DFT results

IrMoO5 [Amm2], +1.5% biaxial strain in the (001) plane by SevenNet-l3i5 (machine-learned potential) → volume 13.7 Å^3/atom
wurtzite cadmium sulfide, under uniaxial strain of -0.8% in the [11-20] direction by PBE0 → theoretical E_gap 2.71 eV; vs observed: unstrained CdS (P63mc): band gap = 2.4 eV (bulk)
Ba2CaWO6 [I4/m] by HSE06@PBE → theoretical direct band gap 4.778 eV; vs observed: band gap = 3.6 eV (powder, diffuse reflectance)
copper antimony diselenide (CuSbSe2) [R3m, #160] by PBEsol → electronic DOS in a window of about ±0.2 eV centered on the Fermi energy 0.477 states/eV per atom, mean Fermi speed 4.530 10⁵ m/s
GaAl2P3 [Cmc21, #36], Cmc21 configuration, 33% heteroatomic pairs by HSE06@PBE → theoretical E_gap 2.48 eV
ordered Na0.25K0.75H [Pmmm, #47] by PET-OMat-S (machine-learned potential) → E_form -0.19 eV atom⁻¹
calcium nitride hydride (Ca2NH) [P-6m2, #187], at 6 gigapascals by PBEsol → volume 16.0 Å^3/atom; vs observed: Ca2NH (Fd-3m) at ambient pressure: volume = 16.28 Å³/atom (293 K, diffraction)
TiFe5Co6 [P2/m, #10] by MACE-MPA-0 (machine-learned potential) → G_VRH 93.83 GPa, Hill-averaged Young's modulus 243.4 GPa, Voigt-Reuss-Hill Poisson ratio ν_VRH 0.297, longitudinal wave speed cL in a polycrystal 6.422 km/s, transverse elastic wave velocity in the polycrystal 3.449 km/s, θD^el 501.6 K
Ba2Sb2O5 [P21/c] by r²SCAN → CBM effective mass 0.57 m_e
cubic barium titanate [Pm-3m, #221], uniaxial ε_[001] = +2%, ε⊥ = 0 by PBE → energy difference ΔE with respect to the unstrained lattice 4.081 meV per atom, σ_uniaxial (tensile > 0) 5.003 GPa
ordered Sc0.5Al0.5N [Pna21, #33], (100) in-plane biaxial strain of -2.25% by optB88-vdW → orientationally averaged effective hole mass (harmonic average) 0.691 m_e
ordered InSb0.25P0.75 [P-43m, #215], (001) in-plane biaxial strain of +1.6% by PET-OMat-S (machine-learned potential) → volume 29.3 Å^3/atom